Simulation summary

compound, space group, system, theory, result, measured
Sb2Se3 (antimony selenide), "Pnma, No. 62", "sheet, 3-layer-thick film", r2SCAN+D3(BJ), ionisation energy 5.13 eV, "Sb2Se3 (orthorhombic, Pbnm setting, Pnma): ionisation energy = 5.13 eV ((100) face, XPS valence band edge and secondary electron cut-off)"
InGa3Al2As2Sb4, "C2, No. 5", -, MACE-MPA-0 (machine-learned potential), V/N 23.2 Å^3/atom, -